Computed values

mTASK run on Co₂InB₂ in Cmmm, #65 finished: calculated electronic band gap = 0.0 eV
WC run on rocksalt TiC, uniaxial ε_[110] = +1.5%, ε⊥ = 0 finished: calculated electronic band gap = 0.0 eV
DD-PBE0 run on alpha-quartz SiO2 in P3221, +1% biaxial strain in the (0001) plane finished: calculated electronic band gap = 10.3 eV; vs experiment: unstrained SiO2 (quartz, P3121): band gap 9.0 eV (approximate)
GW (G0W0 from HSE06) run on PbCdBr₂I₂ in C2/m, #12, +2.25% [010]/[001] shear strain finished: calculated electronic band gap = 4.2 eV
GGA-PBEsol run on LaScS2 in R-3m finished: calculated electronic band gap = 0.0 eV
HSE06 run on ZnLaScCd in I-4m2, on the lattice of MgLaScCd finished: calculated electronic band gap = 0.0 eV
vdW-DF-cx run on CrFe₂Ir₉ in P3̄m1, #164 finished: calculated electronic band gap = 0.0 eV
DSH run on BaHOBr in P3m1 finished: calculated electronic band gap = 7.0 eV
HISS+SOC run on CsTaO₃ in Pm3̄m, #221 finished: calculated electronic band gap = 3.4 eV
HSE06 run on PtCu₂In in I4̄m2, #119 finished: calculated electronic band gap = 0.0 eV
GGA-PBEsol run on Mg₂InN in P6₃/mmc, #194 finished: calculated electronic band gap = 0.0 eV
HSE06 run on ScAuCo₄ in F4̄3m, #216 finished: calculated electronic band gap = 0.0 eV
GGA-PBEsol run on Ag₈CuNi in Cmmm, #65, ε_biax = +1.5% in the (001) plane finished: calculated electronic band gap = 0.0 eV
LDA (VWN) run on stannite Cu₂ZnSiTe₄ in I4̄2m, #121 finished: calculated electronic band gap = 0.1 eV; vs experiment: band gap 1.47 eV (tetragonal)
r2SCAN+rVV10 run on TaAl in Cmmm, #65 finished: calculated electronic band gap = 0.0 eV; vs experiment: TaAl (phase not stated): band gap 0 eV (metallic, no gap)
HSEsol run on ZnCdSb₂P₂ in P1, #1 finished: calculated electronic band gap = 0.4 eV
r2SCAN+D3(BJ) run on YOs in P6₃/mmc, #194 finished: calculated electronic band gap = 0.0 eV
r²SCAN run on CdZn₃Se₄ in P3m1, #156 finished: calculated electronic band gap = 1.4 eV; vs experiment: CdZn3Se4 (alloy, F-43m): band gap 2.46 eV (film, 15 K, photoluminescence)
r²SCAN run on ZrAuGa in F-43m, +0.75% uniaxial strain along [001] finished: calculated electronic band gap = 0.8 eV
B3LYP run on Ruddlesden-Popper Ba2ZrO4 in I4/mmm, at 12 GPa finished: calculated electronic band gap = 5.0 eV
DD-PBE0 run on Bi₂In₂S₅O in P1, #1, ε_biax = -0.75% in the (010) plane finished: calculated electronic band gap = 1.8 eV
SG4 run on Zn₂SnSe₃S in Cm, #8 finished: calculated electronic band gap = 1.0 eV
rVV10 run on TiMnTe₄ in P3̄m1, #164, under an applied pressure of 1.5 GPa finished: calculated electronic band gap = 0.0 eV
mBEEF run on NSe₂ in Im3̄, #204 finished: calculated electronic band gap = 0.3 eV
HSE06 run on FePtNi in I4mm, #107, ε_biax = +2.4% in the (110) plane (remark: doubtful: it relaxed to a cell whose proportions differ from the given one's by over 8%) finished: calculated electronic band gap = 0.0 eV
HSE06 run on CsAgSnCl₆ in P312, #149 finished: calculated electronic band gap = 3.5 eV
HSE06 run on ScAlN2 in P4/nmm finished: calculated electronic band gap = 1.3 eV
HSE06 run on MgCdO₂ in R3̄m, #166 finished: calculated electronic band gap = 2.9 eV
rVV10 run on Zr₂SnPtSe₄Te₄ in Cm, #8 finished: calculated electronic band gap = 0.0 eV
GGA-PBEsol run on ZrPbO₄ in I4₁md, #109 finished: calculated electronic band gap = 0.8 eV
DD-RSH-CAM run on MgAl2TiO6 in R3, -1.2% uniaxial strain along [0001] finished: calculated electronic band gap = 7.3 eV
HSE06 run on GeTiO₄ in Pmmm, #47, in the GeSiO₄ lattice finished: calculated electronic band gap = 3.5 eV